First-principles data

According to DFT (PBEsol), Hg₄SSe₂Te (#156) (remark: doubtful) has a C44 of 11.27 GPa, a Poisson's ratio from the Hill-averaged bulk and shear moduli of 0.403, a longitudinal sound velocity v_l (polycrystalline) of 2.814 km s⁻¹, a transverse elastic wave velocity in the polycrystal of 1.136 km s⁻¹ and a θ_D from the mean sound velocity of 124.2 K.
At the PBEsol+D3 level, Na2Li2OI2 (I4/mmm) shows a volume of 21 Å^3/atom.
According to PET-OMat-S (machine-learned potential), Sn₂Ag₃Ni₃ (#6) (under biaxial strain of +1% in the (001) plane) has a ΔE vs. the undeformed cell of 1.503 meV per atom and an average in-plane stress (tensile positive) of 1.425 GPa.
At the DFT (PBE) level, Ti₃HfSi₄ (#6) (-4.5% biaxial strain parallel to (001), zero out-of-plane strain) shows a mean nearest-neighbour (NN) spacing of 2.421 Å, a shortest Si–neighbor distance in the first coordination shell of 2.326 Å and a longest Si–X distance (X = first-shell neighbor) of 2.802 Å.
At the DFT (PBE) level, Ga₂YBN₄ (#156) (remark: doubtful: it includes the strain energy of another functional's geometry) shows a formation energy of -0.6 eV/atom.
Experiment gives MnSi (P213) a volume of 11.82 Å³/atom (diffraction). At the DFT (PBE) level, MnSi (Pm-3m) shows a volume of 11 Å^3/atom.
According to DFT (PBE), NbMoN2 (P-3m1) (-1% biaxial strain in the (0001) plane) has a N(E) within ~0.2 eV of E_F of 0.391 states/eV per atom and an average v_F of 6.058 10⁵ m/s.
At the DFT (PBEsol) level, Mg₂STe (#156) shows a density of 3.140 g/cm³, a mean nearest-neighbour (NN) spacing of 2.553 Å, a lattice parameter along the a axis of 4.276 Å, a lattice parameter c of 13.91 Å and a Mg-site bond length averaged over the 4 nearest neighbours of 2.624 Å.
At the DFT (PBE) level, AlGaPSb (#25) shows a density of 4.110 g/cm³, a mean nearest-neighbour (NN) spacing of 2.491 Å, a lattice parameter along the a axis of 4.137 Å, a b of 4.143 Å, a lattice parameter c of 5.879 Å and a P-site bond length averaged over the 4 nearest neighbours of 2.449 Å.
At the DFT (PBEsol) level, Bi₂AlPbLi (#47) (under biaxial strain of +3.6% in the (001) plane) shows a ΔE vs. the undeformed cell of 5.431 meV per atom and an average in-plane stress (tensile positive) of 0.751 GPa.
When HfN (Fm-3m) is measured, the volume is 11.53 Å³/atom (diffraction). At the DFT (PBE) level, rock-salt HfN (Fm-3m) shows a volume of 12 Å^3/atom.
At the DFT-LDA level, h-BN (P63/mmc) (+1.5% biaxial strain in the (0001) plane) shows a ΔE vs. the undeformed cell of 13.19 meV per atom and an average in-plane stress (tensile positive) of 15.47 GPa.
At the SevenNet-0 (machine-learned potential) level, PdPt₃Si₄ (#6) (under biaxial strain of +2.4% in the (100) plane) shows a volume of 16 Å^3/atom.
When unstrained Ru2B3 (P63/mmc) is measured, the volume is 9.36 Å³/atom (diffraction). At the DFT-LDA level, Ru₂B₃ (#194) (under biaxial strain of +0.5% in the (0001) plane) shows a volume of 9 Å^3/atom.
According to DFT (PBE), PdCa₄O₆ (#167) (under biaxial strain of -2.4% in the (0001) plane) has a calculated lowest direct band-gap energy E_dir of 1.761 eV.
At the PBEsol+D3 level, Cd₂SSe (#123) (uniaxial strain ∥ [001]: -0.8%) shows a ΔE vs. the undeformed cell of 0.550 meV per atom and a uniaxial stress σ (positive in tension) of -1.098 GPa.
According to PET-OMat-S (machine-learned potential), Li2SiO3 (Cmc21) (-2.4% biaxial strain in the (100) plane, other dimensions held) has a ΔE vs. the undeformed cell of 6.820 meV per atom and an average in-plane stress (tensile positive) of -4.746 GPa.
At the DFT (PBE) level, MgSr₂B₂O₆ (#12) (under biaxial strain of -1.5% in the (010) plane) (remark: doubtful) shows a directionally averaged hole effective mass (harmonic mean) of 2.198 mₑ.
According to HSE06@PBE, Na₂GeO₃ (#36) (under biaxial strain of +1.5% in the (001) plane) has a calculated lowest direct band-gap energy E_dir of 4.988 eV.
According to DFT (PBE), a sheet of PtSSe (remark: doubtful) has a CBM depth below vacuum of 4.8 eV.
According to PBE+U, V₃CoNa₂O₁₀ (#6) has a total magnetic moment per atom of 0.2 μB/atom.
At the PBE+rVV10L level, Ti₂S₃Se (#156) (in the Mo₂S₃Se lattice) shows a N(E) within ~0.2 eV of E_F of 0.376 states/eV per atom.
At the DFT (PBEsol) level, TiZrBa₂O₆ (#123) (pressure: 12 GPa) shows a lattice parameter along the a axis of 4.021 Å, a lattice parameter c of 7.976 Å, a density of 6.564 g/cm³, a mean nearest-neighbour (NN) spacing of 2.133 Å, a shortest Ba–neighbor distance in the first coordination shell of 2.781 Å and a longest Ba–X distance (X = first-shell neighbor) of 2.884 Å.
According to DFT-LDA, a 2D slab of VSSe (ε_biax = -0.5% in plane) has a N(E) within ~0.2 eV of E_F of 0.770 states/eV per atom and a largest atomic spin magnetic moment of 0.000 μ_B.